- In2Al3As4Bi (space group I-4m2): PET-MAD-S 1.6 (machine-learned potential) (remark: without LO-TO splitting) ω_max(Γ) 361 cm^-1
- Zr4N2O5 (space group I4cm), +2% biaxial strain in the (110) plane, other dimensions held: GGA-PBEsol (remark: without LO-TO splitting) ω_max(Γ) 714 cm^-1
- vacancy-ordered double perovskite cesium hexachloroplatinate (space group No. 225), uniaxial [110] strain of +1.6%: GGA-PBEsol (remark: without LO-TO splitting) ω_max(Γ) 334 cm^-1 [experimental value: unstrained Cs2PtCl6 (Fm-3m): highest zone-centre phonon 335 cm⁻¹ (powder, Raman)]
- rhombohedral Li6UO6 (hexalithium uranate) (space group No. 148): r²SCAN (remark: without LO-TO splitting) ω_max(Γ) 719 cm^-1
- Cl (space group Cmce), at 6 GPa: LDA (remark: without LO-TO splitting) ω_max(Γ) 451 cm^-1 [experimental value: Cl (Cmce) at ambient pressure: highest zone-centre phonon 539 cm⁻¹ (Raman spectroscopy)]
- tetragonal YLuBi2 (space group No. 123): HSE (remark: without LO-TO splitting) ω_max(Γ) 151 cm^-1
- Rb3ClBr2 (space group P-3m1): GGA-PBEsol (remark: without LO-TO splitting) ω_max(Γ) 134 cm^-1
- orthorhombic Li4CoN2 (space group No. 71): PET-OMat-S (machine-learned potential) (remark: without LO-TO splitting) ω_max(Γ) 791 cm^-1
- rhombohedral Ir3RuSe8 (space group No. 148): SevenNet-0 (machine-learned potential) (remark: without LO-TO splitting) ω_max(Γ) 193 cm^-1
- TiCoNiCu (space group Pmmm): SevenNet-0 (machine-learned potential) (remark: without LO-TO splitting) ω_max(Γ) 245 cm^-1
- cubic Ba2UCuS6 (space group No. 225): GGA-PBEsol (remark: without LO-TO splitting) ω_max(Γ) 410 cm^-1
- orthorhombic NbCo2Al6 (space group No. 69): MACE-MPA-0 (machine-learned potential) (remark: without LO-TO splitting) ω_max(Γ) 397 cm^-1